Computed values

Pb2CdS2Se [P-3m1, No. 164], at 2 GPa by PBEsol (remark: without LO-TO splitting) -> highest Γ-point phonon frequency 248 cm⁻¹
CaHe2TiF6 [Fm-3m, No. 225] by PBEsol (remark: without LO-TO splitting) -> highest Γ-point phonon frequency 637 cm⁻¹
Hf2VC [P63/mmc, No. 194] by PBEsol (remark: without LO-TO splitting) -> highest Γ-point phonon frequency 567 cm⁻¹
wurtzite BeTe [P63mc], at 1 GPa by r²SCAN (remark: without LO-TO splitting) -> highest Γ-point phonon frequency 512 cm⁻¹ [observed: BeTe (F-43m): highest zone-centre phonon 461 cm⁻¹ (film, Raman scattering)]
Li2InBiCl6 [R-3, No. 148] by PBEsol (remark: without LO-TO splitting) -> highest Γ-point phonon frequency 277 cm⁻¹
Ba3MgN2O [P4/mmm, No. 123] by HSE06 (remark: without LO-TO splitting) -> highest Γ-point phonon frequency 669 cm⁻¹
LaCuZn2 [R3m, No. 160] by PBEsol (remark: without LO-TO splitting) -> highest Γ-point phonon frequency 214 cm⁻¹
TaRhPt [P63/mmc, No. 194] by HSE06 (remark: without LO-TO splitting) -> highest Γ-point phonon frequency 232 cm⁻¹